First-principles data

When the (101̄0) facet of beta2-Na₂ThF₆ (15.6 Å film) is calculated with HISS, the calculated smallest direct gap is 9.627 eV.

We ran sX-LDA on the (001) facet of monoclinic Sr₂NbN₃ [No. 15] (6.2 Å film) and found that its calculated smallest direct gap is 2.010 eV.

We ran BEEF-vdW on the (112̄0) facet of rhombohedral Cd₃ZnS₄ [No. 160] (4.0 Å film) and found that its calculated smallest direct gap is 2.239 eV.

We ran HSE06 on the (100) surface of Cs2AgAuCl2Br4 [I4/mmm] (11.3 Å film) and found that its calculated smallest direct gap is 1.950 eV.

When α-cristobalite SiO2 [P41212] is calculated with PBEsol, the calculated smallest direct gap is 5.552 eV. Experimentally, SiO2 (P42/mnm) has an optical gap of 8.75 eV (single crystal, 290 K, optical absorption threshold).

When trigonal RbK₅As₂ [No. 156] is calculated with r²SCAN, the calculated smallest direct gap is 0.550 eV.

We ran HSE06 on the (100) facet of orthorhombic Mg₃S₂Se [No. 71] (9.3 Å film) and found that its calculated smallest direct gap is 2.155 eV.

When the (010) facet of monoclinic In₄AlP₂As₃ [No. 8] (8.4 Å film) is calculated with HISS, the calculated smallest direct gap is 2.116 eV.